First-principles data

| crystal | symmetry | case | functional | cell volume per atom [Å^3/atom] | measured |
|---|---|---|---|---|---|
| B2 HfRu | Pm-3m | - | WC | 16.6 | volume = 16.90 Å³/atom (diffraction) |
| CaCo2As2 | I4/mmm | - | PET-OMat-S (machine-learned potential) | 16.5 | - |
| YAlO3 | R-3 | biaxially strained by +1% in the (0001) plane | PET-OMAD-S (machine-learned potential) | 11.4 | unstrained YAlO3 (P63/mmc): volume = 12.34 Å³/atom (diffraction) |
| Zn2SeTe | P3m1 | - | PET-OMat-S (machine-learned potential) | 26.6 | - |
| NbWTe4 | P-6m2 | uniaxial strain ε = +2% along [1-100] | rev-vdW-DF2 | 26.2 | - |
| Al2NP | P-6m2 | - | vdW-DF-cx | 19.6 | - |
| Mg3Hg5Se2Te6 | R3m | - | PET-OMat-S (machine-learned potential) | 34.3 | - |
| TaCo2 | I4/mmm | at 9 GPa | DFT-PBE | 12.8 | TaCo2 (Fd-3m) at ambient pressure: volume = 12.59 Å³/atom (diffraction) |